Relaxed structures from a DFT study of ZnO (P63mc) with B on 1.39% of the Zn sites (5.9×10²⁰ cm⁻³); periodic array of neutral dopants, at the undoped r2SCAN lattice

They can include metastable forms, forms that only their symmetry keeps from distorting, and reference structures, such as a clean host or a free molecule. Many lattices were held, and may come from another functional.

A doped cell (1 B, 72 O and 71 Zn atoms), relaxed in r2SCAN on the undoped crystal's lattice:
144
Lattice="-9.7064 -5.604 0 -9.7064 5.604 0 0 0 -15.6349" pbc="T T T"
B -1.618 -0.934 -15.616
O -1.618 -0.934 -14.089
O -9.71 -3.757 -13.674
O -6.463 -3.731 -13.666
O -14.56 -0.934 -13.678
O -11.324 -0.944 -13.666
O -8.089 -0.934 -13.678
O -4.833 -0.927 -13.674
O -3.232 1.847 -13.674
O -12.925 1.882 -13.674
O -9.723 1.882 -13.674
O -6.479 1.873 -13.666
O -8.109 4.677 -13.674
Zn -3.2 -1.848 -13.106
Zn -1.618 0.893 -13.106
Zn -9.742 3.756 -13.106
Zn -8.072 -4.661 -13.026
Zn -16.185 -1.859 -13.039
Zn -12.946 -1.88 -13.039
Zn -9.702 -1.88 -13.039
Zn -6.463 -1.859 -13.039
Zn -14.548 0.936 -13.039
Zn -11.324 0.915 -13.026
Zn -8.101 0.936 -13.039
Zn -4.87 0.943 -13.026
O -8.087 -4.669 -11.057
O -12.941 -1.873 -11.062
O -9.708 -1.873 -11.062
O -6.466 -1.867 -11.062
O -3.21 -1.853 -11.134
O -14.556 0.937 -11.062
O -11.324 0.932 -11.057
O -8.092 0.937 -11.062
O -4.855 0.935 -11.057
O -1.618 0.904 -11.134
O -6.476 3.737 -11.062
O -9.732 3.751 -11.134
Zn -9.719 -3.746 -10.446
Zn -6.469 -3.735 -10.417
Zn -14.56 -0.934 -10.424
Zn -11.324 -0.937 -10.417
Zn -8.089 -0.934 -10.424
Zn -4.838 -0.94 -10.446
Zn -1.618 -0.934 -10.414
Zn -12.939 1.884 -10.446
Zn -9.709 1.884 -10.446
Zn -6.473 1.869 -10.417
Zn -3.223 1.858 -10.446
Zn -8.104 4.664 -10.446
O -9.71 -3.742 -8.465
O -4.847 -0.934 -8.465
O -1.618 -0.934 -8.453
O -12.939 1.874 -8.465
O -9.71 1.874 -8.465
O -3.232 1.862 -8.465
O -8.095 4.67 -8.465
O -6.471 -3.736 -8.434
O -14.56 -0.934 -8.441
O -11.324 -0.934 -8.434
O -8.089 -0.934 -8.441
O -6.471 1.868 -8.434
Zn -11.324 -4.665 -7.818
Zn -8.094 -4.673 -7.814
Zn -16.184 -1.861 -7.815
Zn -12.945 -1.878 -7.815
Zn -9.704 -1.878 -7.815
Zn -6.464 -1.861 -7.815
Zn -3.239 -1.87 -7.818
Zn -14.55 0.937 -7.815
Zn -11.324 0.94 -7.814
Zn -8.098 0.937 -7.815
Zn -4.848 0.931 -7.814
Zn -9.702 3.734 -7.818
O -11.324 -4.668 -5.841
O -8.096 -4.674 -5.822
O -16.186 -1.858 -5.826
O -12.946 -1.881 -5.826
O -9.703 -1.881 -5.826
O -6.462 -1.858 -5.826
O -3.237 -1.869 -5.841
O -14.547 0.937 -5.826
O -11.324 0.943 -5.822
O -8.101 0.937 -5.826
O -4.846 0.93 -5.822
O -9.705 3.735 -5.841
Zn -9.717 -3.745 -5.184
Zn -6.469 -3.735 -5.222
Zn -14.56 -0.934 -5.205
Zn -11.324 -0.936 -5.222
Zn -8.089 -0.934 -5.205
Zn -4.84 -0.939 -5.184
Zn -1.618 -0.934 -5.237
Zn -12.939 1.881 -5.184
Zn -9.709 1.881 -5.184
Zn -6.473 1.869 -5.222
Zn -3.225 1.859 -5.184
Zn -8.101 4.665 -5.184
O -1.618 -0.934 -3.264
O -9.741 -3.764 -3.184
O -6.468 -3.735 -3.231
O -4.812 -0.95 -3.184
O -14.56 -0.934 -3.21
O -11.324 -0.937 -3.231
O -8.089 -0.934 -3.21
O -3.201 1.84 -3.184
O -12.935 1.912 -3.184
O -9.713 1.912 -3.184
O -6.473 1.869 -3.231
O -8.13 4.654 -3.184
Zn -8.08 -4.665 -2.618
Zn -12.938 -1.879 -2.603
Zn -9.71 -1.879 -2.603
Zn -6.46 -1.866 -2.603
Zn -14.552 0.943 -2.603
Zn -11.324 0.924 -2.618
Zn -8.096 0.943 -2.603
Zn -4.862 0.939 -2.618
Zn -6.482 3.738 -2.603
Zn -3.18 -1.836 -2.54
Zn -1.618 0.87 -2.54
Zn -9.762 3.768 -2.54
O -8.081 -4.665 -0.637
O -12.932 -1.939 -0.616
O -9.716 -1.939 -0.616
O -6.405 -1.841 -0.616
O -11.324 0.925 -0.637
O -4.861 0.939 -0.637
O -14.504 0.978 -0.616
O -8.145 0.978 -0.616
O -6.537 3.763 -0.616
O -2.87 -1.657 -0.484
O -1.618 0.512 -0.484
O -10.072 3.947 -0.484
Zn -9.724 -3.815 0.001
Zn -6.456 -3.727 -0.004
Zn -11.324 -0.951 -0.004
Zn -14.56 -0.934 -0.02
Zn -8.089 -0.934 -0.02
Zn -4.776 -0.91 0.001
Zn -3.218 1.789 0.001
Zn -12.882 1.923 0.001
Zn -9.766 1.923 0.001
Zn -6.486 1.877 -0.004
Zn -8.166 4.694 0.001
